{"formula": "barium molybdenum fluoride BaMo2F8", "sg": "Immm", "case": "(010) face, 4.2 Å slab", "xc": "HSEsol", "remark": "not the ground state", "largest local magnetic moment (spin contribution) [Bohr magnetons]": 1.947}
{"formula": "PbSiGe16C2", "sg": "Pm", "xc": "DFT (PBEsol)", "volume per atom [Å³ per atom]": 21}
{"formula": "vanadium chromium boride V2CrB6", "sg": "P6/mmm", "case": "(10-10) face, 8.9 Å slab", "xc": "DFT (PBEsol)", "N(E) within ~0.2 eV of E_F [states/eV per atom]": 0.572, "largest local magnetic moment (spin contribution) [Bohr magnetons]": 0.000}
{"formula": "zircon LuVO4(100) surface", "case": "3.5 Å slab", "xc": "DFT (PBEsol)", "γ_surf [J m-2]": 0.7}
{"formula": "In2GaBAs4", "sg": "Pmm2", "case": "sulfur replacing arsenic (next to 2 B), 1 out of 16", "xc": "DFT (PBEsol)", "remark": "doubtful: the moment doesn't fit the electron count, so bands are partly filled on this k-mesh", "theoretical electronic gap between occupied and empty levels [eV]": 0.000}
{"formula": "ordered Ba0.5Sr0.5RuO3(100) surface", "sg": "I-42m", "case": "11.1 Å slab", "xc": "DFT (r2SCAN)", "average distance from each atom to its closest neighbor [Å]": 2.072, "film thickness measured between the outermost atomic centers [Å]": 10.55, "shortest interatomic distance [Å]": 1.835}
{"formula": "barium sulfide BaS3", "sg": "Aea2", "xc": "hybrid DFT (HSE06)", "theoretical widest DOS gap near the Fermi level E_F [eV]": 2.192, "theoretical electronic gap between occupied and empty levels [eV]": 2.192, "observed": "BaS3 (P-421m): band gap 2.6 eV (film, 295 K, optical transmission)"}
{"formula": "W2TiVO8", "sg": "Imm2", "xc": "CHGNet 0.3.0 (machine-learned potential)", "remark": "doubtful: it relaxed to a cell whose proportions differ from the given one's by over 8%", "volume per atom [Å³ per atom]": 12}
{"formula": "intermetallic Pd5Au2Al", "sg": "I4/mmm", "case": "neutral aluminum-site vacancy, 32-atom host supercell", "xc": "DFT (r2SCAN)", "average nearest-neighbor outward relaxation at the defect site [Å]": 0.003, "largest atomic shift in the host crystal [Å]": 0.022}
{"formula": "MgIn2Ru3Co6C3", "sg": "C2/m", "xc": "DFT (r2SCAN)", "remark": "doubtful: it includes the strain energy of another functional's geometry", "E_form [eV per atom]": 0.0}
{"formula": "SrPdF6", "sg": "R-3m", "case": "(11-20) surface, 7.3 Å film", "xc": "r2SCAN+rVV10", "valence band maximum below the vacuum level [eV]": 9.0}
{"formula": "A15 Ti3Ir", "case": "cobalt replacing titanium, 1 out of 24", "xc": "DFT (r2SCAN)", "a-axis length [Å]": 4.973, "mean dopant-site bond length (CN = 14) [Å]": 2.850, "ΔV_atom/V_atom [%]": -1.347}